{"formula": "ordered Cd0.25Zn0.75O", "sg": "Cm, No. 8", "case": "+3.6% biaxial strain in the (001) plane, other dimensions held", "xc": "PBEsol+D3", "energy relative to the unstrained cell [meV/atom]": 27.09, "mean in-plane stress, positive in tension [GPa]": 8.742}
{"formula": "In7P6As", "sg": "R3m, No. 160", "case": "+0.8% biaxial strain in the (0001) plane", "xc": "GFN1-xTB (tight binding)", "volume [Å³/atom]": 27.1}
{"formula": "silicon-II", "case": "+1% biaxial strain in the (001) plane", "xc": "PET-OMAD-S (machine-learned potential)", "energy relative to the unstrained cell [meV/atom]": 1.971, "mean in-plane stress, positive in tension [GPa]": 2.070}
{"formula": "Nb3TaC2N2", "sg": "I4/mmm, No. 139", "case": "-1.5% biaxial strain in the (001) plane, other dimensions held", "xc": "r2SCAN", "density of states within about 0.2 eV of the Fermi level [states/eV per atom]": 0.381, "energy relative to the unstrained cell [meV/atom]": 13.56, "mean in-plane stress, positive in tension [GPa]": -13.82}
{"formula": "Zr2VRu3Si3", "sg": "Amm2", "case": "+3% uniaxial strain along [001]", "xc": "PBEsol", "lattice constant a [Å]": 3.561, "lattice constant b [Å]": 11.08, "lattice constant c [Å]": 6.820, "density [g/cm³]": 7.661, "mean distance to the nearest neighbour [Å]": 2.518, "shortest distance from Si to its first shell of neighbours [Å]": 2.357}
{"formula": "BST50 (BaSrTi2O6)", "sg": "Amm2, No. 38", "case": "+3.6% shear strain between [010] and [001]", "xc": "r2SCAN", "calculated band gap [eV]": 2.30, "experimental value": "Ba0.5Sr0.5TiO3 (alloy, Pm-3m): optical gap = 3.2 eV (film, spin-coated at 8000 rpm on Si, annealed at 850 C, Tauc plot from reflectance)"}
{"formula": "Sc2CaHfO6 (scandium calcium hafnium oxide)", "sg": "R3, No. 146", "xc": "PBE", "density [g/cm³]": 5.276, "mean distance to the nearest neighbour [Å]": 2.088, "lattice constant a [Å]": 5.494, "lattice constant c [Å]": 14.61, "mean distance from the Hf site to its 6 nearest neighbours [Å]": 2.109}
{"formula": "BaSnTe2 (barium tin telluride)", "sg": "R-3m, No. 166", "xc": "revPBE", "elastic constant C33 [GPa]": 49.69, "elastic constant C44 [GPa]": 27.49}
{"formula": "MgCdAs2O7", "sg": "C2", "case": "on the lattice of MgZnAs2O7", "xc": "PBE", "calculated band gap [eV]": 2.36}
{"formula": "Ga3CeO4", "sg": "Amm2", "case": "at 15 GPa", "xc": "PBE", "magnetic moment [μB/atom]": 0.08}
{"formula": "TaZrCSi", "sg": "R3m, No. 160", "xc": "optB88-vdW", "remark": "doubtful: it includes the strain energy of another functional's geometry", "formation energy [eV/atom]": -0.57}
{"formula": "ZrTi3O8", "sg": "Cm", "case": "+2.4% biaxial strain in the (100) plane, other dimensions held", "xc": "GFN1-xTB (tight binding)", "hole mass (harmonic mean over directions) [m_e]": 3.467, "energy relative to the unstrained cell [meV/atom]": 10.83, "mean in-plane stress, positive in tension [GPa]": 5.937}
{"formula": "orthorhombic-I HfO2", "sg": "Pbca", "case": "+1.6% biaxial strain in the (100) plane", "xc": "HSE06@PBE", "calculated smallest direct gap [eV]": 5.849, "experimental value": "unstrained HfO2 (monoclinic, P21/c): smallest direct gap = 5.61 eV (powder, 300 K, diffuse reflectance)"}
{"formula": "SnF2Br2", "sg": "Cmmm, No. 65", "case": "+2.4% biaxial strain in the (010) plane", "xc": "r2SCAN+D3(BJ)", "remark": "doubtful", "hole mass (harmonic mean over directions) [m_e]": 4.151, "energy relative to the unstrained cell [meV/atom]": 11.55}
{"formula": "NbW intermetallic", "sg": "R-3m, No. 166", "xc": "PBE", "formation energy [eV/atom]": 0.42}
{"formula": "BaHgFeAs2", "sg": "F222", "xc": "PBEsol", "largest spin moment on one atom [μB]": 2.813}